Calculated properties

Co2FeRb3F9 (space group P6_3/mmc, #194) / PBE+U / heat of formation -2.70 eV per atom
LaBa2SbO6 (space group R-3, #148) / HSE06@PBE (remark: doubtful: the k-points may have missed a band edge, or a crossing of bands) / calculated bandgap 5.93 eV
Mg2SiO4 (space group Fd-3m, #227) / PET-MAD-S 1.6 (machine-learned potential) / V/N 9.4 A^3/atom [observed: volume = 9.36 Å³/atom (diffraction)]
W2SSe3 (space group Pmn2_1, #31) / PBE+D3(BJ) / distance from W to its farthest first-shell neighbor 2.539 Å
MoHf2N3 (space group P-3m1, #164) / PBEsol / density of states within about 0.2 eV of the Fermi energy 0.436 states/eV per atom
WReS2Se2 (space group P3m1) / LDA / density of states within about 0.4 eV of the Fermi energy 0.456 states/eV per atom / max. atomic spin moment ms 0.001 μB
WN (space group Fm-3m, #225) / PW91 (remark: doubtful: it includes the strain energy of another functional's geometry) / relative energy vs. the wurtzite polymorph 407.7 meV per atom
Pt2GeSi (space group Pmma, #51), under biaxial strain of +3% in the (001) plane / PBE / distance from Ge to its farthest first-shell neighbor 2.678 Å / strain perpendicular to the (001) plane -1.776 %
Hg6TiMg (space group P-6m2, #187) / r2SCAN / density of states within about 0.2 eV of the Fermi energy 0.617 states/eV per atom
Al4NiRhMo2 (space group R-3m, #166), 12 GPa / LDA / V/N 12.6 A^3/atom
Nb / PBE+SOC / density of states within about 0.2 eV of the Fermi energy 1.442 states/eV per atom / mean Fermi velocity ⟨vF⟩ 5.831 10⁵ m/s
Nb2CAl MAX phase / PBEsol / lowest zone-center optical phonon frequency (negative if imaginary) 84.16 1/cm